Task: estimate the M06-HF result for chalcopyrite copper thiogallate.
Answer: median optical excitation energy 13.39 eV

Q: What does PET-OMAD-S (machine-learned potential) give for TaNb₂Ge₂ [P4/mbm, No. 127]?
A: The polycrystalline shear modulus in the Voigt-Reuss-Hill approximation is 84.87 GPa, the VRH-averaged elastic modulus E is 219.6 GPa, the single-crystal elastic constant C11 is 279.3 GPa, the single-crystal elastic constant C12 is 150.1 GPa, the single-crystal elastic constant C13 is 126.7 GPa and the single-crystal elastic constant C33 is 242.2 GPa.

Task: estimate the rVV10 result for the (010) surface of HgSbTeI [Cm] (8.5 Å film).
Answer: VBM depth below vacuum 5.16 eV

Task: estimate the r2SCAN result for neutral Mg_{Al} in Mg₃Y₃Pt₂Al [P31m, No. 157] (pure-element reservoirs, 54-atom supercell).
Answer: defect formation enthalpy ΔHf 0.80 eV

Task: estimate the vdW-DF-C09 result for Nb₂PdAl₃ [P6₃/mmc, No. 194].
Answer: mean density of states in a window of roughly ±0.4 eV centred on EF 0.452 states/eV per atom

Task: estimate the PBEsol result for a (001)-oriented surface of In₂BiTe [Cmcm, No. 63] (film thickness 15.3 Å).
Answer: mean density of states in a window of roughly ±0.2 eV centred on EF 0.288 states/eV per atom

Q: What does r2SCAN+D4+SOC give for neutral Ag_{Al} (site 4 of 4) in AgGa₂Al₅ [C2/m, No. 12] (32-atom supercell)?
A: The mean density of states in a window of roughly ±0.4 eV centred on EF is 0.329 states/eV per atom.

Task: estimate the PBEsol result for Ti₅Fe₄Rh [P4/mmm, No. 123].
Answer: lowest zone-center optical phonon frequency (negative if imaginary) 65.31 cm-1

Q: What does N12 give for Pd_{Cd} in rocksalt cadmium monoxide (1 out of 16) (remark: doubtful: the average over energy may be far from the value at the Fermi level itself, and can even change the other way)?
A: The mean density of states in a window of roughly ±0.4 eV centred on EF is 0.183 states/eV per atom.

Task: estimate the HISS result for the (100) surface of Sr4Sb2N [I4/mmm] (5.0 Å film).
Answer: workfunction 3.74 eV

Q: What does r2SCAN give for CrMn₃Ni₂ [Amm2, No. 38]?
A: The computed electronic band gap is 0.00 eV.

Task: estimate the PBEsol+D3(BJ) result for Mg₄SnGeO₈ [F4̄3m, No. 216] (remark: doubtful: it includes the strain energy of another functional's geometry).
Answer: ΔHf -2.41 eV per atom

Q: What does r2SCAN+rVV10 give for a (100)-oriented surface of Mg₂Cd₃S₄Se [Imm2, No. 44] (film thickness 8.2 Å) (remark: doubtful: it includes the strain energy of another functional's geometry)?
A: The E_surf is 0.61 J m⁻².

Q: What does r2SCAN give for Ti substituting for Hf in HfNbZn2 [P4/mmm] (1 in 8)?
A: The mean density of states in a window of roughly ±0.4 eV centred on EF is 0.578 states/eV per atom.

Q: What does r2SCAN give for a (110)-oriented surface of Mn₂CoSn [F4̄3m, No. 216] (film thickness 4.2 Å)?
A: The magnetic moment per atom is 2.33 μB per atom.

Task: estimate the r2SCAN result for Sc₂TiNbGe₂ [P4̄m2, No. 115].
Answer: lattice parameter a 3.908 Å and c lattice constant 7.353 Å

Task: estimate the v2-sregTM result for a (110)-oriented surface of MgLa₂O₄ [Cmce, No. 64] (film thickness 7.5 Å).
Answer: conduction band minimum below the vacuum level 1.48 eV

Task: estimate the HSE06 result for a (101̄0)-oriented surface of GdAuSn [P6₃mc, No. 186] (film thickness 4.0 Å).
Answer: computed electronic band gap 0.00 eV

Task: estimate the HSE06 result for ReNi4 [I4/m].
Answer: mean density of states in a window of roughly ±0.4 eV centred on EF 0.417 states/eV per atom

Q: What does TPSSh give for ZnY2GeN4 [Fmm2]?
A: The onset of the high-absorption region (α ≥ 10/μm) is 3.328 eV, the reflectance at 589 nm is 20.25 %, the refractive index n (λ = 589 nm) is 2.637, the k at 589 nm is 0.001, the refractive index n (λ = 193 nm) is 2.087 and the k at 193 nm is 1.592.

Measurements on Mn3Pt (cubic L1_2, Pm-3m) find a band gap of 0 eV (metallic, no gap).
Q: What does HSEsol give for Mn₃Pt [Pm3̄m, No. 221]?
A: The computed electronic band gap is 0.00 eV.

Q: What does r2SCAN give for Ca₂Ru₂BC [P4mm, No. 99]?
A: The V/N is 19.8 Å³/atom.

Measurements on bulk ZnBi2O6 (P42/mnm) find an optical gap of 1.53 eV (diffuse reflectance).
Q: What does PBEsol give for a (112̄0)-oriented surface of ZnBi₂O₆ [P3̄1m, No. 162] (film thickness 8.2 Å)?
A: The computed electronic band gap is 0.68 eV.

Task: estimate the PET-OMat-S (machine-learned potential) result for a neutral Al vacancy (site 4 of 5) in InAl7N8 [Cm] (32-atom cell, from the pure elements).
Answer: defect formation enthalpy ΔHf 8.97 eV